cubic Li$_3$Bi was studied in r2SCAN+rVV10, where its ρ equals 5.13 g/cm3, its energy above the lowest-energy combination of other phases equals -66 meV per atom and its atomization energy per atom equals 2.47 eV atom⁻¹. Experimentally, Li3Bi (Fm-3m) has a density of 4.98 g/cm³ (cubic).
Within r2SCAN+rVV10, Rb2KPtH3 (P4/mmm) is found to have a magnetic moment of 0.0 μB/atom.
Within HSE06 hybrid DFT, SbAsO3 (R3m) is found to have a V/N of 20 Å3/atom. Measurements on SbAsO3 (P21/c) find a volume of 16.22 Å³/atom (diffraction).
Nb2Be2Al (Fdd2) was studied in r2SCAN meta-GGA, where its theoretical band gap equals 0.0 eV.
Within optB86b-vdW, Ta$_2$CSe$_2$ (R$\bar{3}$m) is found to have a ρ of 10.21 g/cm3, an energy above the lowest-energy combination of other phases of 46 meV per atom and a total density of states (TDOS) at E$_F$ of 0.14 per eV per atom.
Within r2SCAN meta-GGA, ordered Cs$_{0.5}$K$_2$Li$_{0.5}$Sb (P6$_3$/mmc) is found to have an ε$_∞$ (r2SCAN) of 5.48.
SrSO4 (P21/c) was studied in r2SCAN+rVV10 (remark: without LO-TO splitting), where its highest Γ-point phonon frequency equals 1174 cm-1. When SrSO4 (Pnma) is measured, the highest zone-centre phonon is 1190 cm⁻¹ (295 K, Raman spectroscopy).
Within r2SCAN+rVV10, Rb2ZrS4 (Pbca) is found to have a formation energy per atom of -1.5 eV atom⁻¹.
Th2O2NF (R-3m) was studied in r2SCAN meta-GGA, where its formation energy per atom equals -3.7 eV atom⁻¹.
Within r2SCAN+rVV10, RbBr$_3$ (Cmc2$_1$) is found to have a formation energy per atom of -1.0 eV atom⁻¹. Experimentally, RbBr3 (Pnma) has a formation enthalpy of -100 kcal/mol, or -1.084 eV/atom (298 K).
alpha-NaOH (Cmcm) was studied in a symmetry test for piezoelectricity, where its maximum shear piezoelectric coefficient equals 0.0 pC/N.
SrSn2 (P63/mmc) was studied in r2SCAN meta-GGA, where its ρ equals 5.32 g/cm3, its atomization energy per atom equals 3.29 eV atom⁻¹ and its total density of states (TDOS) at E$_F$ equals 0.26 per eV per atom.
RbKP$_3$ (Fmmm) was studied in HSE06 hybrid DFT, where its theoretical band gap equals 1.3 eV.
Within r2SCAN meta-GGA, Li$_2$Be$_3$Si (P$\bar{3}$) is found to have a V/N of 13 Å3/atom.
Within PBEsol, for one domain at 0 K, Li$_2$MgCl$_4$ (Pc) is found to have an absolute c-axis piezoelectric strain coefficient d$_{33}$ of 28.7 pC/N.
scheelite-type CeGeO$_4$ was studied in r2SCAN+rVV10, where its ρ equals 6.41 g/cm3, its energy above the lowest-energy combination of other phases equals 34 meV per atom and its atomization energy per atom equals 6.10 eV atom⁻¹.